First-principles data

1. ZnCN2 (I-42d, tetragonal), (110) slab, 9.3 Å slab: HISS theoretical band gap 5.2 eV [measured: bulk ZnCN2 (I-42d): band gap = 4.32 eV (indirect gap)]
2. CaLaAsSe (R3m, rhombohedral), (11-20) slab, 6.4 Å slab: hybrid DFT (HSE06) theoretical band gap 0.8 eV